{"compound": "trigonal ZrSi7C8", "space_group": "P3m1, no. 156", "method": "PET-OMat-S (machine-learned potential)", "remark": "without LO-TO splitting", "ω_max(Γ) [cm⁻¹]": 893}
{"compound": "GaAlSbBi", "space_group": "P3m1", "method": "PW91", "remark": "without LO-TO splitting", "ω_max(Γ) [cm⁻¹]": 302}
{"compound": "2H-SiGe", "system": "(11-20) biaxial strain, ε = -2.4%", "experiment": "Si0.5Ge0.5 (diamond-type random alloy, Fd-3m): highest zone-centre phonon 490 cm⁻¹ (film, 300 K, Raman scattering)", "method": "Tersoff (force field)", "remark": "without LO-TO splitting", "ω_max(Γ) [cm⁻¹]": 472}
{"compound": "monoclinic SnPb5S3Se3", "space_group": "Cm, no. 8", "method": "PET-MAD-S 1.6 (machine-learned potential)", "remark": "without LO-TO splitting", "ω_max(Γ) [cm⁻¹]": 210}